First-principles data

At the PET-OMAD-S (machine-learned potential) level, HfSH2 [R3m] (remark: without LO-TO splitting) shows a highest-frequency Γ mode without LO–TO splitting of 1428 cm^-1.
According to r2SCAN meta-GGA, powellite (calcium molybdate) (+1% biaxial strain in the (110) plane) has a cell volume per atom of 13.1 Å3/atom. Measurements on unstrained CaMoO4 (I41/a) find a volume of 12.98 Å³/atom (diffraction).